Calculated properties

| Formula | Symmetry | Case | expt. | Method | Remark | Result |
|---|---|---|---|---|---|---|
| CeMn2Ge2 (cerium manganese germanide) | I4/mmm, No. 139 | (100) facet, 3.9 Å slab | - | GGA-PBEsol | doubtful | average DOS within approximately ±0.2 eV of the Fermi level 1.532 states/eV per atom; spin polarization near EF -60.09 %; highest spin magnetic moment among all atomic sites 2.471 μ_B |
| wurtzite CuCl | P63mc | (11-20) surface, 9.3 Å film | - | PBE+D3(BJ) | - | electron affinity 3.83 eV |
| tetradymite-type Sb2SeTe2 | - | 2D sheet, 2L | bulk Sb2SeTe2 (R-3m): band gap = 0.34 eV (296 K, optical transmission) | HSE | - | calculated minimum vertical band gap 0.659 eV |
| ScInGa2O6 (scandium indium gallium oxide) | R3, No. 146 | - | - | MACE-MPA-0 (machine-learned potential) | - | volume per atom 11.3 Å³ per atom |
| GaAlN2 | P3m1 | (11-20) surface, 7.9 Å film | - | LDA | - | electron affinity 4.01 eV |
| diamond-cubic Ge | Fd-3m | (111) surface, 9.8 Å film, hydrogen-capped | - | GGA-PBEsol | - | E_surf with the bulk solid and H2 molecules as reference states 0.287 J/m2 |
| SrZn2Sb2 | P-3m1 | - | - | GGA-PBE | doubtful | average DOS within approximately ±0.4 eV of the Fermi level 0.052 states/eV per atom |
| zinc-blende cadmium telluride(110) surface | F-43m, No. 216 | 11.7 Å slab | - | MACE-MPA-0+D3(BJ) (machine-learned potential) | - | surface energy γ 0.33 J/m2 |
| BiSb3S3Te3 | P1, No. 1 | neutral point defect Sb_i, 30-atom host supercell | - | LDA | - | calculated E_gap (HOMO-LUMO) 0.000 eV |
| HfSTe | P3m1 | sheet, 2 layers | - | LDA | - | electron work function 5.04 eV |
| Y2TeO6 | R-3, No. 148 | neutral point defect H_i, 36-atom cell, chemical potentials of the pure elements | - | LAK | doubtful: it includes the strain energy of another functional's geometry | formation energy E_f 0.87 eV |
| Co-Pt-Ni-Al compound CoPtNiAl3 | Amm2, No. 38 | (010) facet, 8.2 Å slab | - | GGA-PBEsol | - | average nearest-neighbor distance ⟨dNN⟩ 2.460 Å; slab thickness d between the centres of the outermost atoms 6.387 Å; minimum interatomic distance 2.398 Å |